GaAl2N3 (space group I4/mmm, no. 139); GW (G0W0@PBE); computed lowest direct bandgap 4.923 eV [measured: GaAl2N3 (alloy, P63mc): band gap 4.87 eV (film, optical transmittance and reflectance)]
ordered Sc0.25In0.5Ga0.25N (space group R-3m, no. 166); PET-OMAD-S+D3(BJ) (machine-learned potential); V/N 11.2 Å³/atom
Nb3Ir (space group Pm-3n); DFT-PBEsol; V/N 16.7 Å³/atom [measured: volume 16.89 Å³/atom (diffraction)]
Li5Zr2 (space group R-3m, no. 166); DFT-PBEsol; formation energy from the elements 0.39 eV atom⁻¹
antifluorite rubidium selenide; GW (G0W0@PBE); computed lowest direct bandgap 3.617 eV
Ag (silver); PET-OMAD-S (machine-learned potential); bulk modulus B 112 GPa [measured: bulk modulus 100 GPa (approximate value)]
ordered Cd0.5Zn0.5S (space group P-4m2, no. 115), +2.4% biaxial strain in the (001) plane; HSE06@PBE; computed lowest direct bandgap 2.527 eV
TaN (tantalum nitride) (space group P63/mmc, no. 194); DFT-PBEsol; ρ 15.47 g cm⁻³; mean nearest-neighbor separation 2.198 Å; lattice parameter a 2.945 Å; c-axis lattice parameter 5.574 Å; average nearest-neighbor distance at the 6-coordinate Ta site 2.198 Å [measured: a = 3.048, c = 4.918 Å (diffraction); TaN (hexagonal, P-62m): density 14.1 g/cm³ (directly measured, not X-ray density)]
Cu (copper), -0.8% biaxial strain in the (001) plane; MACE-MPA-0 (machine-learned potential); V/N 12.0 Å³/atom [measured: unstrained Cu (Fm-3m): volume 11.81 Å³/atom (diffraction)]
wurtzite beryllium oxide (space group P63mc, no. 186); GW (G0W0@PBEsol); computed band gap E_g 10.37 eV [measured: band gap 10.5 eV]
rock-salt SrS (space group Fm-3m), +0.5% uniaxial strain along [001]; DFT-PBE; directional harmonic mean hole mass ⟨1/m_h*⟩⁻¹ 0.523 mₑ; elastic strain energy 0.233 meV/atom; uniaxial stress (tension positive) 0.518 GPa
ordered Ti0.5Hf0.5Si0.5Ge0.5 (space group Cmm2, no. 35); PET-OMAD-S (machine-learned potential); formation energy from the elements -0.54 eV atom⁻¹
BaPbMo2O8 (space group I-4, no. 82); DFT-PBEsol; Δn (n_e − n_o) -0.047
NbMoCN (space group P3m1, no. 156); PET-OMat-S (machine-learned potential); formation energy from the elements -0.40 eV atom⁻¹
GaP (gallium phosphide), -3% biaxial strain in the (111) plane; DFT-PBEsol; lattice parameter a 5.356 Å; ρ 4.360 g cm⁻³; mean nearest-neighbor separation 2.311 Å; min. Ga–1NN distance 2.311 Å; longest Ga bond length in the first coordination shell 2.345 Å; strain component in the direction normal to (111) 1.378 % [measured: unstrained GaP (F-43m): a = 5.45 Å (300 K); unstrained GaP (zincblende, F-43m): density 4.13 g/cm³ (300 K)]
AgCu2Sn (space group P-6m2, no. 187); DFT-PBEsol; density of states within about 0.2 eV of the Fermi energy 0.409 states/eV per atom; Fermi velocity averaged over the Fermi surface 9.490 10⁵ m/s; stiffness matrix element C11 101.2 GPa; stiffness matrix element C12 109.0 GPa; stiffness matrix element C13 75.29 GPa; stiffness matrix element C33 154.6 GPa
BAl3As4 (space group R3m, no. 160); DFT-PBEsol; bulk modulus B 79 GPa
YAlN2 (space group P3m1); PBEsol on HSE06 bands + SOC; orientation-averaged electron mobility at room temperature 357.1 cm²/(V s); electron mobility in the ab plane at room temperature 401.4 cm²/(V s); c-axis electron mobility μ_n (300 K) 268.3 cm²/(V s); average electron mobility in the strained plane at room temperature 401.4 cm²/(V s); electron drift mobility at room temperature, perpendicular to the strain plane 268.3 cm²/(V s)
B2PSb (space group R3m, no. 160); revPBE+D3(BJ)+SOC; computed lowest direct bandgap 1.510 eV
niccolite (nickel arsenide), +2% biaxial strain in the (11-20) plane; DFT-PBE; density of states within about 0.2 eV of the Fermi energy 0.573 states/eV per atom; Fermi velocity averaged over the Fermi surface 5.802 10⁵ m/s; elastic strain energy 5.890 meV/atom; average in-plane normal stress (+ tensile, − compressive) 3.130 GPa
cubic calcium fluoride, -0.5% biaxial strain in the (001) plane; DFT-PBE; elastic strain energy 0.396 meV/atom; average in-plane normal stress (+ tensile, − compressive) -0.878 GPa
half-Heusler hafnium nickel tin, at 12 GPa; PW91; V/N 17.6 Å³/atom [measured: HfNiSn (F-43m) at ambient pressure: volume 18.76 Å³/atom (diffraction)]
rock-salt titanium carbide; DFT-PBE; density of states within about 0.4 eV of the Fermi energy 0.161 states/eV per atom
PtAu (space group P4/mmm, no. 123); optB88-vdW (remark: doubtful); density of states within about 0.4 eV of the Fermi energy 0.800 states/eV per atom